Computed values

CrSi [F-43m]; SCAN (remark: doubtful: it includes the strain energy of another functional's geometry); total-energy difference E − E_P213 1238 meV/atom
rhombohedral B13C2, -1.5% isotropic strain within the (10-10) plane; GGA-PBE; D(E) averaged from about 0.4 eV below to about 0.4 eV above EF 0.201 states/eV per atom; E(ε) − E(0) 5.995 meV/atom; half-trace of the in-plane stress tensor (compression negative) -8.090 GPa
GaScN2 [Cm]; MACE-MPA-0+D3(BJ) (machine-learned potential); formation energy -1.15 eV per atom
monoclinic Ga2Al2SnO8 [#12]; vdW-DF2 (remark: doubtful: it includes the strain energy of another functional's geometry); formation energy -2.30 eV per atom
orthorhombic Ag4In2SnSb [#25]; MACE-MPA-0 (machine-learned potential); formation energy 0.04 eV per atom
face-centered tetragonal In, +2.4% isotropic strain within the (001) plane; GGA-PBE (remark: doubtful); E(ε) − E(0) 3.560 meV/atom
trigonal WReSSe3 [#156]; PBE+D3(BJ); mean atomic volume 18.8 A^3/atom
orthorhombic ordered Hf0.25Ti0.75O2 [#25]; vdW-DF-cx; theoretical Eg (direct) 3.069 eV
trigonal BiGe2InTe5 [#156]; rev-vdW-DF2; formation energy -0.17 eV per atom
trigonal LaLuO3 [#156]; r²SCAN; theoretical bandgap energy 4.54 eV; vs observed: LaLuO3 (perovskite, Pnma): optical gap = 5.6 eV
cubic CdPb3Te4 [#221], +2.4% isotropic strain within the (001) plane; GGA-PBEsol; mean atomic volume 33.3 A^3/atom
TmVO4 [I41/amd], +2% uniaxial strain along [110]; GGA-PBE; net magnetic moment μ 0.33 Bohr magnetons per atom
orthorhombic RuNbO4 [#65], under +6.75% shear between [100] and [001]; GGA-PBE; net magnetic moment μ 0.17 Bohr magnetons per atom
ilmenite-type MnTiO3, +2% [0001] uniaxial strain; PBE+U (remark: doubtful); conduction-band effective mass 3.13 mₑ
trigonal HfSi3C4 [#156]; GGA-PBEsol; unit-cell edge length a 3.186 angstrom; lattice parameter c 10.57 angstrom; density 5.551 g/cc; mean NN distance 1.919 angstrom
tetragonal ordered Cd0.25Zn0.75S0.5Te0.5 [#115]; PBE+D3 (remark: doubtful); directionally averaged hole effective mass (harmonic mean) 0.232 mₑ
cubic BaTiO3 [#221], -1.6% [110] uniaxial strain; SevenNet-l3i5 (machine-learned potential); mean atomic volume 13.0 A^3/atom; vs observed: unstrained BaTiO3 (Pm-3m): volume = 12.86 Å³/atom (diffraction)
SnBi2Se4, free-standing 2D crystal; rev-vdW-DF2 (remark: doubtful); work function φ 5.12 eV
C15 YAl2, -0.5% isotropic strain within the (001) plane; GGA-PBEsol; theoretical bandgap energy 0.00 eV; vs observed: unstrained YAl2 (Fd-3m): band gap = 0 eV (a metal, no gap)
orthorhombic Ni3B [#62], at 12 GPa; optB88-vdW; theoretical bandgap energy 0.00 eV; vs observed: Ni3B (Pnma) at ambient pressure: band gap = 0 eV (a metal, no gap)
hexagonal GaN, +1.2% isotropic strain within the (11-20) plane; GGA-PBE (remark: without LO-TO splitting); ω_max(Γ) 635 1/cm; vs observed: unstrained GaN (P63mc): highest zone-centre phonon = 692 cm⁻¹ (300 K, inelastic x-ray scattering)
rhombohedral Ga2Al3N4As [#160]; GGA-PBE; density 4.489 g/cc; mean NN distance 1.980 angstrom; unit-cell edge length a 3.252 angstrom; lattice parameter c 42.56 angstrom; avg. NN distance at the N site (4 neighbors) 1.966 angstrom
Ag5Cu2Al5 [P3m1], +4.5% shear strain between [1-100] and [11-20]; TPSS; D(E) averaged from about 0.4 eV below to about 0.4 eV above EF 0.324 states/eV per atom
WReS2Se2 [P-6m2]; PBE+D3(BJ); formation energy -0.51 eV per atom
Ru2PtNi [Cmmm]; GGA-PBEsol; D(E) averaged from about 0.2 eV below to about 0.2 eV above EF 1.579 states/eV per atom; mean Fermi speed 3.391 10⁵ m/s
rhombohedral Tl3AsS3 [#160]; HSE06@PBE; theoretical bandgap energy 1.28 eV
Mo4S5Se3 [P3m1], -1.2% biaxial strain in the (0001) plane; GFN1-xTB (tight binding) (remark: doubtful: it relaxed to a cell whose proportions differ from the given one's by over 8%); theoretical Eg (direct) 0.721 eV
rhombohedral GaB4N5 [#160], +2% biaxial (10-10) strain at constant perpendicular cell length; GGA-PBEsol; directionally averaged hole effective mass (harmonic mean) 0.881 mₑ; E(ε) − E(0) 13.77 meV/atom; half-trace of the in-plane stress tensor (compression negative) 15.77 GPa
4H diamond (C) [P63/mmc]; CHGNet 0.3.0 (machine-learned potential); mean atomic volume 5.7 A^3/atom; vs observed: C (Fd-3m): volume = 5.67 Å³/atom (313 K, diffraction)
tetragonal CrCo2 [#139]; GGA-PBEsol; theoretical bandgap energy 0.00 eV
hexagonal HfRhGe [#189], +2.25% isotropic strain within the (0001) plane; GGA-PBEsol; mean atomic volume 16.3 A^3/atom
tetragonal Ba2ScNbO6 [#139], with the lattice vectors of Sr2ScNbO6; GGA-PBE; theoretical bandgap energy 2.76 eV